First-principles data

w-aluminium nitride was studied in DFT-LDA, where its mean electron effective mass equals 0.31 m_e.

Within MACE-MPA-0 (machine-learned potential), NbRhCo2 (space group P4/mmm, tetragonal) is found to have a lowest optical phonon at the zone centre (negative if imaginary) of 123.7 cm⁻¹.

TiMoN (space group R3m, rhombohedral) was studied in PW91, where its density of states within about 0.2 eV of the Fermi level equals 0.547 states/eV per atom and its mean Fermi velocity equals 3.750 10⁵ m/s.

Within DFT (PBEsol), B2AsSb (space group R3m, rhombohedral) (+3% [0001] uniaxial strain) is found to have an elastic constant C13 of 26.21 GPa, an elastic constant C33 of 253.8 GPa, an elastic constant C44 of 85.44 GPa, an energy relative to the unstrained cell of 11.61 meV/atom, a uniaxial stress, positive in tension of 7.816 GPa and a Poisson's ratio (Hill average) of 0.150.

Within DFT-LDA, fluorite-type titanium(II) hydride (biaxially strained by -4.5% in the (001) plane, cell otherwise fixed) is found to have a resistivity times mean free path, ρλ (in the basal plane) of 11.47 10⁻¹⁶ Ω m², a resistivity times mean free path, ρλ (along c) of 12.45 10⁻¹⁶ Ω m², an energy relative to the unstrained cell of 29.27 meV/atom and a mean in-plane stress, positive in tension of -16.63 GPa.

LiBaF3 (barium lithium fluoride) (space group Pm-3m, cubic) (under 4 GPa) was studied in DFT (PBEsol), where its lattice constant a equals 3.896 Å, its density equals 5.652 g/cm³, its mean distance to the nearest neighbour equals 2.109 Å, its shortest distance from F to its first shell of neighbours equals 1.948 Å, its longest distance from F to its first shell of neighbours equals 1.948 Å and its change in volume equals -4.416 %. Measurements on LiBaF3 (cubic inverse perovskite, Pm-3m) at ambient pressure find a = 3.992 Å (powder, diffraction). Measurements on LiBaF3 (Pm-3m) at ambient pressure find a density of 5.2 g/cm³.

Within BLYP, GaAlN2 (space group R-3m, rhombohedral) is found to have a volume of 9.6 Å³/atom.

hexagonal molybdenum monophosphide was studied in DFT (PBEsol), where its lattice constant a equals 3.208 Å, its lattice constant c equals 3.174 Å, its density equals 7.451 g/cm³ and its mean distance to the nearest neighbour equals 2.439 Å. Experimentally, MoP (P-6m2) has a = 3.23, c = 3.2 Å (WC type) and a density of 7.271 g/cm³ (X-ray).